Calculated properties

r2SCAN predicts that a neutral P interstitial in GaAl6PAs6 (space group R3m) (42-atom cell) (remark: doubtful: the moment doesn't fit the electron count, so bands are partly filled on this k-mesh) has a computed gap between filled and empty levels of 0.000 eV.
HSE06 gives the (11-20) face of Ti₄SnC₂Se (space group P-6m2, #187) (6.4 Å thick layer) a density of states within about 0.2 eV of the Fermi level of 0.360 states/eV per atom.
PBEsol predicts that Sr3Pt7Zn2 (space group C2/m) has a density of states within about 0.4 eV of the Fermi level of 0.469 states/eV per atom.
TM gives Au₅Zn₂Al₂ (space group C2/m, #12) a density of states within about 0.2 eV of the Fermi level of 0.256 states/eV per atom.
r2SCAN predicts that the (001) face of CoSe₂ (space group Fd-3m, #227) (11.9 Å thick layer) (remark: doubtful: it includes the strain energy of another functional's geometry) has a surface energy of 0.56 J/m2.
PBEsol+DMFT predicts that Zr2Fe8SiGe3 (space group Amm2) has a largest lasting moment of a d shell in the paramagnet of 0.747 μB, a largest instantaneous moment of a d shell of 1.905 μB and a mass enhancement of the quasiparticles of 1.958.
PET-OMat-S (machine-learned potential) predicts that Ru substituting for Ir in Ba2Ir2BSn2 (space group C2/m) (1 in 8) has a substitution energy of 0.80 eV.
BEEF-vdW predicts that a C dopant on an O site (6-fold site) in hexagonal Gd₂O₃ (1 out of 18) has a net spin moment of the cell of 86 μB and a largest spin moment on one atom of 6.777 μB.
HSE06 gives the (001) surface of Nb2B3 (space group Cmcm) (4.7 Å film) (remark: doubtful) a density of states within about 0.2 eV of the Fermi level of 0.315 states/eV per atom.
PBEsol gives Pt₄NiAl₂Co₃ (space group Amm2, #38) a magnetic moment of 0.55 μB/atom.
r²SCAN+rVV10 gives a sheet of VSe2 (space group R3m) (2 layers) (remark: doubtful) an electron affinity of 5.27 eV.
DD-PBE0 gives K2AcLaS4 (space group P2/m) a computed widest gap near the Fermi level of 4.227 eV and a computed gap between filled and empty levels of 4.227 eV.
HSE06 predicts that a neutral S vacancy (site 2 of 4) in a sheet of Hf4ZrS8Te2 (30-atom cell) has a height between the outermost atoms of 4.216 Å, a mean outward shift of the defect site's first shell of neighbours of 0.418 Å and a largest shift of a host atom of 0.430 Å.
LDA gives W substituting for Mo (next to 2 Mo, 5 Se and 1 Te) in Mo2Se3Te (space group Pm) (1 in 8) (remark: doubtful: it includes the strain energy of another functional's geometry) a substitution energy of 0.43 eV.
HSE06 gives As substituting for Cu in Cu2CdSiS4 (space group Pmn21) (1 in 8) (remark: doubtful: it includes the strain energy of another functional's geometry) a substitution energy of 3.00 eV.
PBEsol gives a neutral vacant Mo site (next to 12 Fe, 1 Mo and 3 Ru) in Mo₃RuFe₈ (space group P3m1, #156) (36-atom cell, chemical potentials of the pure elements) (remark: doubtful: the cells may be in different spin or electronic states, so their differences needn't come from the stated change) a formation energy of 4.11 eV.
HISS gives Sc₄AsSe₄ (space group I4/m, #87) a computed band gap of 0.00 eV.
PBEsol gives the (101) surface of Ti4CrGe3 (space group I4/mcm) (11.0 Å film) (remark: doubtful) a mean distance to the nearest neighbour of 2.519 Å, a distance between the film's outermost nuclei of 9.796 Å and a shortest distance between two atoms of 2.260 Å.
PET-MAD-S 1.6 (machine-learned potential) gives a neutral As antisite on the In site in InAl₃AsSb₃ (space group Amm2, #38) (32-atom cell, chemical potentials of the pure elements) a formation energy of 1.69 eV.
PBEsol gives Ga2Al4P3As3 (space group Pmm2) a lattice constant a of 3.940 Å, a lattice constant b of 3.941 Å and a lattice constant c of 16.65 Å.
vdW-DF-cx gives a La dopant on a Ba site in BaCd₂ (space group Imma, #74) (1 out of 8) a density of states within about 0.4 eV of the Fermi level of 0.789 states/eV per atom.
As measured, C (Fd-3m) has a volume of 5.67 Å³/atom (323 K, diffraction). PBEsol gives cubic diamond (C) a volume of 5.6 Å³/atom.
r2SCAN gives a neutral vacant Co site in TaMoRh₃Co₃ (space group P-6m2, #187) (simulation box of 24 atoms) a mean outward shift of the defect site's first shell of neighbours of 0.000 Å and a largest shift of a host atom of 0.074 Å.
rev-vdW-DF2 gives Np₄O₄I₃Br (space group I4mm, #107) a density of 8.762 g/cm³, a mean distance to the nearest neighbour of 2.636 Å, a lattice constant a of 5.597 Å, a lattice constant c of 17.82 Å, a mean distance from I to its 17 nearest neighbours of 3.774 Å and a mean distance from Br to its 17 nearest neighbours of 3.708 Å.